rhombohedral As2 Ge1 S1 Te3 in R3m by LDA -> calculated band-gap energy 0.00 eV
CdAuP3 in C2/m, -3% biaxial strain in the (010) plane by PBE+D3(BJ) -> calculated band-gap energy 0.00 eV
Mg3ZnGe2O8 in R-3m, on the lattice of Mg3ZnSi2O8 by HSE06 -> calculated band-gap energy 4.62 eV
monoclinic yttrium oxyorthogermanate in C2/c, +1.6% (001) biaxial strain, out-of-plane dimension fixed by PBE -> calculated band-gap energy 3.99 eV
orthorhombic Li1 O5 Ti1 W1 in Amm2, under uniaxial strain of +1.5% in the [001] direction, other dimensions fixed by PBEsol -> calculated band-gap energy 0.00 eV
orthorhombic Mo1 Se4 W1 in Pmma, biaxially strained by +3% in the (100) plane by GW (G₀W₀@PBEsol) -> calculated band-gap energy 1.06 eV; vs experimental value: Mo0.5W0.5Se2 (monolayer, P63/mmc): optical gap = 1.57 eV (monolayer, 300 K, photoluminescence)
orthorhombic Hf1 Nb3 Si4 in Pmmm, at 8 GPa by PBE -> calculated band-gap energy 0.00 eV
orthorhombic lanthana in Pnma by PBE -> calculated band-gap energy 2.58 eV; vs experimental value: La2O3 (P-3m1): band gap = 6.0 eV (approximate)
HfNbW2Mo2 in Imm2, on the lattice of HfZrW2Mo2 by WC -> calculated band-gap energy 0.00 eV
tetragonal Ba2 O8 Si2 Zr1 in P4bm, biaxially strained by +3% in the (001) plane by LDA -> calculated band-gap energy 3.98 eV
Ag2S in Cmcm, +2.4% biaxial strain in the (100) plane, other dimensions held by PBE -> calculated band-gap energy 1.05 eV; vs experimental value: unstrained Ag2S (P21/c): band gap = 1.0 eV (300 K)
NbSiCSn in P3m1 by rVV10 -> calculated band-gap energy 0.00 eV
trigonal Al3 As2 Sb1 in P3m1, +0.75% [11̄00] uniaxial strain by PBE0@PBE -> calculated band-gap energy 1.64 eV
trigonal Cd3 Se2 Te1 in P3m1 by HSE06 -> calculated band-gap energy 0.68 eV
monoclinic Hf1 Se2 Te2 Zr1 in P2/m, -1.2% [001] uniaxial strain by revTPSS -> calculated band-gap energy 0.00 eV
trigonal Cd1 O12 Pb1 Sb4 in P3̄1m by HSE06@PBE -> calculated band-gap energy 2.97 eV